DFT results

ordered LaTe0.5S0.5 in R-3m, No. 166
functional: HSE06
electronic density of states near the Fermi level (within about 0.2 eV): 0.237 states/eV per atom
mean magnitude of the group velocity on the Fermi surface: 4.331 10⁵ m/s

Sc3Cu2Zn in P4/mmm
functional: HSE06
average volume per atom: 18 Å³ per atom

Al2Mn3B2 in Cmmm, No. 65, ↑↓↑↓ spin stacking of (001) planes
functional: PBEsol
total magnetic moment per atom: 0.0 μ_B/atom

cesium cyanide in Pmmn, No. 59
functional: r2SCAN-L
calculated bandgap energy: 5.0 eV

AlSe in Pnnm
functional: HSE06
calculated smallest valence-to-conduction band gap at the same k-point: 2.460 eV
median ħω of optical transitions: 5.662 eV

Ni5Fe in P4/mmm, No. 123, (001) in-plane biaxial strain of +2%
functional: r²SCAN
calculated bandgap energy: 0.0 eV

ZnMg5SSe5 in R3, No. 146
functional: r²SCAN
average volume per atom: 25 Å³ per atom

WMn3O6 in R-3, No. 148
functional: PET-OMat-S (machine-learned potential)
remark: not the ground state
average volume per atom: 13 Å³ per atom
experiment: volume = 11.96 Å³/atom (diffraction)

TiNi6Ge6 in P6/mmm
functional: HSE06
calculated bandgap energy: 0.0 eV

SnAg3 in Imm2, No. 44
functional: SCAN
remark: doubtful: it includes the strain energy of another functional's geometry
total energy with respect to the Pmmn structure: 44.85 meV atom⁻¹

InRu5Hf4 in P4/mmm, No. 123
functional: MACE-MPA-0 (machine-learned potential)
arithmetic mean of the Voigt and Reuss shear moduli: 94.43 GPa
E_VRH: 242.5 GPa
elastic modulus C11: 346.9 GPa
elastic modulus C12: 120.3 GPa
elastic modulus C13: 108.6 GPa
elastic modulus C33: 318.4 GPa

GaAlIn2S4 in C2, No. 5, at a pressure of 2 GPa
functional: PBEsol+D3(BJ)
calculated bandgap energy: 0.0 eV